Calculated properties

## CsCl-type RbBr [Pm-3m]
GW (G0W0@PBE) results
calculated smallest direct gap: 6.472 eV
measured: RbBr (Fm-3m): band gap 7.2 eV

## tetragonal Al6 V1 Zr1 [P4/mmm], +2.25% shear strain between [110] and [001]
DFT (PBEsol) results
density of states within about 0.2 eV of the Fermi level: 0.633 states/eV per atom
spin polarisation near the Fermi level: 31.35 %
largest spin moment on one atom: 1.298 μB
energy relative to the unstrained cell: 2.181 meV/atom
shear stress: 1.959 GPa

## rhombohedral Bi1 Ge1 Mg1 P1 [R3m], on the lattice of MgGePSb
DFT (PBE) results
density of states within about 0.2 eV of the Fermi level: 0.626 states/eV per atom

## rhombohedral Cd1 Mg1 O6 Sn2 [R3], +2% uniaxial strain along [1-100]
MACE-MPA-0 (machine-learned potential) results
volume: 13 Å³ per atom

## rhombohedral Cr1 Cu1 O2 [R-3m]
DFT (LDA) results
remark: not the ground state
net magnetic moment: 0.8 μB per atom

## AlRe3 [Fm-3m]
PET-MAD-S 1.6 (machine-learned potential) results
remark: without LO-TO splitting
highest zone-center phonon frequency: 315 cm⁻¹

## KScO2 [R-3m], -1.5% uniaxial strain along [1-100]
DFT (PBEsol) results
lowest optical phonon at the zone centre (negative if imaginary): 127.1 cm⁻¹

## PdNiGe2 [P21/m], +1.5% biaxial strain in the (010) plane
DFT (PBEsol) results
volume: 15 Å³ per atom

## tetragonal Cu1 Nb1 [P4/mmm]
DFT (PBE) results
bulk modulus: 162 GPa

## trigonal In1 N3 Sc1 Y1 [P3m1]
GW (G0W0@PBEsol) results
calculated band gap: 2.1 eV

## hexagonal Cu1 N4 Sc2 Si1 [P-6m2]
DFT (LDA) results
remark: doubtful: it includes the strain energy of another functional's geometry
formation energy: -1.1 eV per atom

## ZnTiRh2 [Fm-3m]
DFT (r2SCAN) results
density: 9.594 g/cm³
mean distance to the nearest neighbour: 2.618 Å
lattice constant a: 6.045 Å
mean distance from the Rh site to its 8 nearest neighbours: 2.618 Å